We ran DFT (r2SCAN) on Mg5 Ta2 Zr2 (Immm) and found that its DOS near E_F (about ±0.4 eV) is 0.623 states/eV per atom, its Hill shear modulus is 43.79 GPa, its aggregate Young's modulus Y (VRH) is 107.9 GPa, its enthalpy of mixing ΔH_mix from the I4/mmm end members Mg₅Zr₄ and Mg₅Ta₄ is 28.93 meV/atom, its isotropic Poisson ratio (VRH) is 0.232 and its longitudinal sound velocity v_l (polycrystalline) is 4.670 km/s.
When Cu1 Ir2 Ta1 (P4/mmm) is calculated with HISS, the DOS near E_F (about ±0.4 eV) is 0.170 states/eV per atom.
We ran HISS on the Cr1 H6 Sc2(111) surface (Fm3̄m) (thickness t = 11.2 Å) and found that its CBM depth below vacuum is 1.75 eV.
We ran DFT (PBEsol) on Fe2 Pt9 Sc1 (P4/mmm) (remark: not the ground state) and found that its DOS near E_F (about ±0.4 eV) is 0.944 states/eV per atom, its spin polarisation of the electronic states near the Fermi level is -22.46 % and its max. atomic spin moment m_s is 3.345 μB.
We ran hybrid DFT (HSE06) on Co substituting for Ni in Ta3Ni (Pm-3n) (1 in 8) and found that its energy of substitution is 0.47 eV.
When lead(II) zirconate (R3̄c) is calculated with HSE06+BSE, the median optical transition energy E_med is 6.005 eV.
We ran MACE-MPA-0 (machine-learned potential) on Oᵢ⁰ in sodium hexafluorozirconate(IV) (P3̄1m) (27 atoms per supercell, pure elements as reference) and found that its formation energy E_f is 2.53 eV.
We ran MACE-MPA-0 (machine-learned potential) on Na2 Pt1 Se2 (Cmc2₁) and found that its Hill shear modulus is 12.85 GPa, its aggregate Young's modulus Y (VRH) is 33.98 GPa, its isotropic Poisson ratio (VRH) is 0.322, its longitudinal sound velocity v_l (polycrystalline) is 2.914 km/s, its transverse sound velocity v_t of the polycrystalline aggregate is 1.493 km/s and its elastic Debye temperature θ_D is 175.1 K.
When the As1 Au1 C2 Mn4(112̄0) surface (P6̄m2) (thickness t = 5.9 Å) is calculated with HSE12s, the DOS near E_F (about ±0.2 eV) is 0.237 states/eV per atom, the spin polarisation of the electronic states near the Fermi level is 33.84 % and the max. atomic spin moment m_s is 3.963 μB.
We ran r2SCANh on a substitutional vanadium impurity at the Sn site in Au2 Ba1 S4 Sn1 (C222₁) (1-in-4 replacement) and found that its calculated largest energy gap near the Fermi level is 1.230 eV, its calculated HOMO-LUMO gap is 1.230 eV, its net spin magnetic moment per cell is 1 μB and its max. atomic spin moment m_s is 1.052 μB.
We ran r2SCAN+D3(BJ) on Y2O2BrI (P4mm) and found that its effective mass of electrons is 1.75 m_e.
We ran PET-MAD-S 1.6 (machine-learned potential) on WZ gallium monoarsenide and found that its volume is 22.8 A^3/atom. In the lab, GaAs (F-43m) shows a volume of 22.59 Å³/atom (diffraction).
When the Ba2 Ga1 Sn6(110) surface (Fm3̄m) (thickness t = 14.4 Å) is calculated with DFT (r2SCAN), the DOS near E_F (about ±0.2 eV) is 0.382 states/eV per atom.
When the Ag2 In1(010) surface (Pnma) (thickness t = 4.2 Å) is calculated with hybrid DFT (HSE06), the electron work function is 4.08 eV.
When As substituting for Te in Fr2ZnTe2 (C2/c) (1 in 12) is calculated with DFT (LDA) (remark: doubtful: it includes the strain energy of another functional's geometry), the energy of substitution is 1.95 eV.
When As1 Au1 Te1 (Pca2₁) is calculated with HSE06+D3, the volumetric mass density is 8.612 g/cm^3 and the ⟨d_NN⟩ is 2.532 Å.
When As3 Ga6 P2 Sb1 (Pmm2) is calculated with AM05, the volume is 23.1 A^3/atom.
When the Ca1 In2 Ni1(001) surface (Cmcm) (thickness t = 11.3 Å) is calculated with DFT (r2SCAN), the ⟨d_NN⟩ is 2.698 Å, the geometric slab thickness excluding atomic radii is 10.43 Å and the shortest nearest-neighbor distance is 2.614 Å.
When the Co2 Cr1(001) surface (Cmcm) (thickness t = 5.9 Å) is calculated with DFT (PBEsol) (remark: doubtful), the DOS near E_F (about ±0.2 eV) is 1.216 states/eV per atom, the spin polarisation of the electronic states near the Fermi level is -12.42 % and the max. atomic spin moment m_s is 0.984 μB.
We ran rVV10 on a neutral S vacancy (site 5 of 6) in TiSn3S6Te2 (P3m1) (36-atom cell) and found that its DOS near E_F (about ±0.4 eV) is 0.351 states/eV per atom.
We ran r2SCAN+SOC on W_La in Cu2 La2 O5 (Pbam) (1-in-8 replacement) and found that its DOS near E_F (about ±0.4 eV) is 0.195 states/eV per atom.
When Liᵢ⁰ in Ga1 N8 Sc1 Y6 (P2/m) (32 atoms per supercell, pure elements as reference) is calculated with r2SCAN+D3(BJ)-ATM (remark: doubtful: a reported test of magnetic order or of stability may not show what is said of it), the formation energy E_f is 0.52 eV.
When CaScCu2Ga2 (P-3m1) is calculated with DFT (r2SCAN), the formation energy is -0.50 eV/atom.
We ran r2SCAN+D3(BJ)+SOC on Au1 Ru2 Y3 (P4/mmm) and found that its DOS near E_F (about ±0.2 eV) is 0.506 states/eV per atom.
When the Mn2 Ta1 Ti3(110) surface (P4/mmm) (thickness t = 8.4 Å) is calculated with hybrid DFT (HSE06) (remark: doubtful: it includes the strain energy of another functional's geometry), the E_surf is 2.66 J/m2.
When Sb_Sn in Sn3 Ti5 (P6₃/mcm) (1-in-12 replacement) is calculated with vdW-DF2, the DOS near E_F (about ±0.4 eV) is 0.989 states/eV per atom.
We ran rVV10 on La substituting for Hf in HfS3 (P21/m) (1 in 8) and found that its energy of substitution is 0.17 eV.
When Ga substituting for B (site 1 of 2) in YAB (YAl3B4O12) (R32) (1 in 8) is calculated with hybrid DFT (HSE06), the a-axis length is 9.405 Å, the c-axis length is 7.213 Å, the mean dopant-site bond length (CN = 3) is 1.760 Å and the relative variation of the volume per atom is 2.604 %.
When Ba6 O2 Pb1 Sc1 (Fm3̄m) is calculated with DFT (PBEsol) (remark: doubtful: the average over energy may be far from the value at the Fermi level itself, and can even change the other way), the DOS near E_F (about ±0.4 eV) is 1.081 states/eV per atom.
We ran HISS on Sc substituting for Ta in ZrTaIr2Si2 (P21/m) (1 in 4) and found that its DOS near E_F (about ±0.4 eV) is 0.328 states/eV per atom.
We ran hybrid DFT (HSE06) on Li2 Nb1 O3 (C2/m) and found that its calculated largest energy gap near the Fermi level is 2.497 eV and its calculated HOMO-LUMO gap is 1.668 eV.
We ran hybrid DFT (HSE06) on the (110) surface of WMoGe2Si2 (P4/mmm) (4.6 Å film) and found that its electron work function is 4.49 eV.